formula & symmetry & case & functional & remark & result & experiment \\
\hline
GaSiTe & C2/m, no. 12 & - & r²SCAN+rVV10 & - & lattice constant a 6.894 Å; b-axis lattice constant 3.987 Å; lattice parameter c 11.84 Å; density 4.689 g/cc; average distance from each atom to its closest neighbor 2.472 Å; mean Si–neighbor distance (4 nearest neighbors) 2.405 Å & - \\
MgCdO2 & R-3m & - & DFT (r2SCAN) & - & lattice constant a 3.140 Å; lattice parameter c 15.75 Å; density 6.248 g/cc; average distance from each atom to its closest neighbor 2.192 Å; minimum Cd–neighbor distance d_min 2.344 Å & - \\
SbS₂ & C2/m, no. 12 & -1% equibiaxial strain in (001) & r²SCAN+D3(BJ) & - & lattice constant a 13.54 Å; b-axis lattice constant 3.884 Å; lattice parameter c 5.521 Å; density 4.502 g/cc; average distance from each atom to its closest neighbor 2.323 Å; shortest S–neighbor distance in the first coordination shell 2.060 Å & - \\
CaPdAu4 & Amm2 & - & DFT (PBEsol) & - & lattice constant a 4.542 Å; b-axis lattice constant 5.459 Å; lattice parameter c 9.481 Å; density 13.20 g/cc; average distance from each atom to its closest neighbor 2.804 Å; mean Ca–neighbor distance (18 nearest neighbors) 3.421 Å & - \\
MgZn5S6 & P3m1 & - & DFT (r2SCAN) & - & lattice constant a 3.839 Å; lattice parameter c 18.87 Å; density 3.748 g/cc; average distance from each atom to its closest neighbor 2.340 Å & - \\
InAl₂N₃ & P3̄m1, no. 164 & uniaxially strained by +1% along [11̄00] & DFT (r2SCAN) & - & lattice constant a 3.021 Å; lattice parameter c 7.447 Å; density 5.987 g/cc; average distance from each atom to its closest neighbor 2.092 Å; shortest N–neighbor distance in the first coordination shell 2.052 Å; longest N bond length in the first coordination shell 2.278 Å & - \\
CsO₃Cl & R3m, no. 160 & - & DFT (r2SCAN) & - & lattice constant a 6.416 Å; lattice parameter c 8.175 Å; density 3.698 g/cc; average distance from each atom to its closest neighbor 1.838 Å & a = 6.424, c = 8.254 Å, density = 3.626 g/cm³ (293 K) \\
MgRuAs & P6̄2m, no. 189 & - & DFT (r2SCAN) & - & lattice constant a 6.707 Å; lattice parameter c 3.598 Å; density 7.120 g/cc; average distance from each atom to its closest neighbor 2.561 Å & - \\
As₂OS₂ & Cmc2₁, no. 36 & - & r²SCAN+D3(BJ) & - & lattice constant a 3.418 Å; b-axis lattice constant 15.20 Å; lattice parameter c 7.776 Å; density 3.780 g/cc; average distance from each atom to its closest neighbor 2.087 Å & - \\
Y₂C₃N₆ & C2/m, no. 12 & -1.2% equibiaxial strain in (001) & DFT (r2SCAN) & - & lattice constant a 14.13 Å; b-axis lattice constant 3.734 Å; lattice parameter c 5.238 Å; density 3.598 g/cc; average distance from each atom to its closest neighbor 1.423 Å; shortest N–neighbor distance in the first coordination shell 1.206 Å & - \\
CoGe₂ & Fm3̄m, no. 225 & - & DFT (r2SCAN) & - & lattice constant a 5.600 Å; density 7.721 g/cc; average distance from each atom to its closest neighbor 2.425 Å; mean Ge–neighbor distance (4 nearest neighbors) 2.425 Å & CoGe2 (face-centered orthorhombic): density = 7.5 g/cm³ \\
CoZrF₆ & R3̄, no. 148 & P = 3 GPa & DFT (r2SCAN) & doubtful: two programs disagree under PBEsol & lattice constant a 5.004 Å; lattice parameter c 14.09 Å & - \\
CsZn4P3 & P4/mmm & - & DFT (r2SCAN) & - & lattice constant a 4.058 Å; lattice parameter c 10.43 Å; density 4.715 g/cc; average distance from each atom to its closest neighbor 2.581 Å; shortest Zn–neighbor distance in the first coordination shell 2.393 Å; longest Zn bond length in the first coordination shell 2.566 Å & a = 4.085, c = 10.333 Å (200 K, diffraction) \\
Ga4NP2As & Cm & -1.2% biaxial strain in the (001) plane & DFT (r2SCAN) & - & lattice constant a 12.16 Å; b-axis lattice constant 3.689 Å; lattice parameter c 6.512 Å; density 4.961 g/cc; average distance from each atom to its closest neighbor 2.165 Å; shortest P–neighbor distance in the first coordination shell 2.296 Å & - \\
ScTaN₂ & R3m, no. 160 & - & DFT (PBEsol) & - & lattice constant a 3.032 Å; lattice parameter c 16.16 Å; density 9.835 g/cc; average distance from each atom to its closest neighbor 2.176 Å & - \\
AsAt₃ & R3̄, no. 148 & P = 3 GPa & HSE06+D3 & - & lattice constant a 7.033 Å; lattice parameter c 19.41 Å; density 8.448 g/cc; average distance from each atom to its closest neighbor 2.831 Å; shortest At–neighbor distance in the first coordination shell 2.831 Å; longest At bond length in the first coordination shell 2.971 Å & - \\
Al2CO & P-4m2 & +1% biaxial strain in the (001) plane & DFT (r2SCAN) & - & lattice constant a 3.305 Å; lattice parameter c 4.074 Å; density 3.058 g/cc; average distance from each atom to its closest neighbor 1.931 Å; shortest O–neighbor distance in the first coordination shell 1.962 Å; longest O bond length in the first coordination shell 1.962 Å & unstrained Al2CO (wurtzite, P63mc): density = 3.09 g/cm³ (X-ray density) \\
CdGaAsS & R3m & +1% biaxial strain in the (0001) plane & DFT (r2SCAN) & - & lattice constant a 4.091 Å; lattice parameter c 20.11 Å; density 4.941 g/cc; average distance from each atom to its closest neighbor 2.427 Å; shortest As–neighbor distance in the first coordination shell 2.478 Å; longest As bond length in the first coordination shell 2.614 Å & - \\
chalcopyrite CuBSe2 & I-42d & - & DFT (r2SCAN) & - & lattice constant a 5.286 Å; lattice parameter c 9.674 Å; density 5.707 g/cc; average distance from each atom to its closest neighbor 2.162 Å; mean B–neighbor distance (4 nearest neighbors) 2.090 Å & - \\
ordered Cd₀.₅Zn₀.₅Se & R3m, no. 160 & -1% equibiaxial strain in (0001) & DFT (r2SCAN) & - & lattice constant a 4.117 Å; lattice parameter c 20.76 Å; density 5.487 g/cc; average distance from each atom to its closest neighbor 2.497 Å; shortest Se–neighbor distance in the first coordination shell 2.440 Å; longest Se bond length in the first coordination shell 2.641 Å & - \\
MgCdTe2 & P-4m2 & +3% biaxial strain in the (001) plane & DFT (r2SCAN) & - & lattice constant a 4.750 Å; lattice parameter c 6.207 Å; density 4.648 g/cc; average distance from each atom to its closest neighbor 2.825 Å; shortest Cd–neighbor distance in the first coordination shell 2.861 Å; longest Cd bond length in the first coordination shell 2.861 Å & - \\
CaIn4Bi2 & C2/m & - & DFT (PBEsol) & - & lattice constant a 11.11 Å; lattice parameter c 7.906 Å; density 7.969 g/cc; average distance from each atom to its closest neighbor 3.227 Å; β (conventional cell) 102.7 °; mean Bi–neighbor distance (12 nearest neighbors) 3.413 Å & - \\
SrHfO₃ & Cmcm, no. 63 & - & DFT (r2SCAN) & - & lattice constant a 3.206 Å; b-axis lattice constant 10.81 Å; lattice parameter c 7.777 Å; density 7.739 g/cc; average distance from each atom to its closest neighbor 2.172 Å; shortest Sr–neighbor distance in the first coordination shell 2.473 Å & SrHfO3 (orthorhombic perovskite, Pnma): density = 7.6 g/cm³ \\
10H-SiC & P3m1, no. 156 & uniaxially strained by +0.5% along [0001] & DFT (r2SCAN) & - & lattice constant a 3.077 Å; lattice parameter c 25.31 Å; density 3.208 g/cc; average distance from each atom to its closest neighbor 1.886 Å; shortest Si–neighbor distance in the first coordination shell 1.885 Å; longest Si bond length in the first coordination shell 1.901 Å & unstrained SiC (10H, P3m1): a = 3.08, c = 25.18 Å; unstrained SiC (4H, P63mc): density = 3.21 g/cm³ \\